Calculated properties

Formula  Symmetry  Case  Theory  Remark  Result  experiment
PbSiGe2  R3m  -  SevenNet-0 (machine-learned potential)  doubtful: it relaxed to a cell whose proportions differ from the given one's by over 8%  Voigt–Reuss–Hill shear modulus 8.82 GPa; modulus of elasticity (Hill average) 24.70 GPa; elastic stiffness coefficient c11 49.91 GPa; elastic stiffness coefficient c12 31.25 GPa; elastic stiffness coefficient c13 37.55 GPa; elastic stiffness coefficient c33 62.46 GPa  -
PbMnCl₆  Pmma  at the lattice parameters of PbTiCl₆  rVV10  -  average nearest-neighbor distance 2.590 angstrom; average distance from the Mn site to its 6 nearest neighbors 2.428 angstrom  -
ordered In₀.₅Ga₀.₅P  P3m1  (0001) biaxial strain, ε = +0.8%  DFT (PBE)  -  calculated Eg 0.63 eV  unstrained In0.5Ga0.5P (alloy, F-43m): band gap 1.9 eV (295 K)
ordered Hf₀.₅Zr₀.₅NbN₂  Pmm2  -  DFT (PBEsol)  -  E_f -1.61 eV atom⁻¹  -
HfWN  Cm  -  RPBE  doubtful: it includes the strain energy of another functional's geometry  E_f -0.62 eV atom⁻¹  -
W₂CoZn₂O₈  C2/c  -  r2SCAN meta-GGA  -  magnetic moment 0.08 Bohr magnetons per atom  -
K₃ClI₂  P-3m1  (11-20) biaxial strain, ε = -1.2%  PBE0  -  calculated Eg 5.54 eV  -
ordered HfS₀.₂₅Se₁.₂₅Te₀.₅  Pm  -  PBE+D3(BJ)  -  calculated Eg 0.00 eV  -
ordered AlP₀.₅As₀.₅  P3m1  -  DFT (PBEsol)  -  volume 21.7 Å3/atom  -
Ge3Si  P3m1  -  GFN1-xTB (tight binding)  -  lowest Γ-point phonon frequency excluding acoustic modes (imaginary reported as negative) 42.53 cm⁻¹  -
ordered Zr₀.₅Ti₀.₅O₂  I-4m2  biaxially strained by -3% in the (001) plane, cell otherwise fixed  MACE-MPA-0+D3(BJ) (machine-learned potential)  -  strain-induced change in total energy 34.77 meV/atom; half-trace of the in-plane stress tensor (compression negative) -15.16 GPa  -
ordered Hf₀.₅Zr₀.₂₅Ti₀.₂₅O₂  Pm  -  HSE06 hybrid DFT  -  calculated minimum direct band gap 4.710 eV  -
BNbO₄  Cmmm  -  B3LYP  -  calculated Eg 2.37 eV  -
AuAsO₂  R-3m  -  PW91  -  volume 15.0 Å3/atom  -
LaAlO₃  Imma  -  HSE06@PBE  -  calculated minimum direct band gap 5.526 eV  LaAlO3 (perovskite, R-3c): band gap 5.6 eV
Y₃In₄AlN₈  C222  [100] axis strained uniaxially by +3%  HSE06@PBE  -  calculated minimum direct band gap 1.857 eV  -